antiperovskite Sr3PbO (space group Pm-3m)
functional: PBEsol
volume: 26.9 Å³ per atom
lab value: volume 27.32 Å³/atom (diffraction)